Simulation summary

* SiBr4 in I-42m: r2SCAN+D3(BJ) volume per atom 34.0 A^3/atom; vs experimental value: SiBr4 (P21/c): volume 33.91 Å³/atom (147 K, diffraction)
* ordered Sn0.4Si0.3Ge0.3 in Cm, No. 8: r2SCANh volume per atom 26.1 A^3/atom